Computed values

HSE06@PBE predicts that the (10$\bar{1}$0) surface plane of 2H-carborundum (21.4 Å slab, dangling bonds saturated with H) has an electron affinity of 2.08 eV.
DFT-r2SCAN gives the (10$\bar{1}$0) surface plane of Fe2P-type Pt$_{2}$Ge (17.8 Å thick) a density of states within about 0.2 eV of the Fermi level of 0.258 states/eV per atom.
DFT-r2SCAN predicts that the (111) surface plane of Ca$_{3}$Sr in Pm$\bar{3}$m (9.7 Å thick) has a surface energy of 0.46 J/m².
DFT (LDA) predicts that InTe (indium(II) telluride) in P6$_{3}$/mmc (remark: doubtful: the gap is so narrow that the bands may be crossed or inverted) has a computed smallest direct gap of 0.120 eV. In experiments on InTe (P63/mmc), the band gap is 2.1 eV (film, 1 layer, scanning tunnelling spectroscopy).
WC predicts that the (11$\bar{2}$0) surface plane of InGaAlP$_{3}$ in P3m1 (8.0 Å thick) has an ionization potential of 5.49 eV.
PET-MAD-S 1.6 (machine-learned potential) gives the (110) surface plane of TaNbWC$_{3}$ in I4mm (8.8 Å thick) a surface energy of 1.17 J/m².
DFT-PBE predicts that a neutral Zr vacancy in HfZrO4 in Cmmm (24-atom cell) has a largest spin moment on one atom of 0.611 μB.
DFT-PBEsol gives the neutral In vacancy (V$_{In}$) (next to 6 Te) in In$_{2}$GaTe$_{2}$Se in P3m1 (24-atom simulation cell) a mean outward shift of the defect site's first shell of neighbours of 0.007 Å and a largest shift of a host atom of 0.250 Å.